First-principles data

PBE+D3(BJ) run on HgCdSeTe (#156), (0001)-plane biaxial strain: -1% finished: energy relative to the unstrained cell = 1.430 meV/atom, mean in-plane stress, positive in tension = -0.706 GPa
PET-MAD-S 1.6 (machine-learned potential) run on B2 AlCo, +2.25% axial strain along [001] at fixed cross-section finished: energy relative to the unstrained cell = 5.139 meV/atom, uniaxial stress, positive in tension = 6.338 GPa
PET-MAD-S 1.6 (machine-learned potential) run on GaIn₂NAs₂ (#44) (remark: without LO-TO splitting) finished: highest zone-center phonon frequency = 430 cm⁻¹
GW (G0W0 from PBE) run on NbYO₄ (#115) finished: calculated smallest direct gap = 3.237 eV [measured: NbYO4 (C2/c): optical gap = 4.4 eV (at an unstated temperature, from Tauc plots of transmittance, on a single crystal)]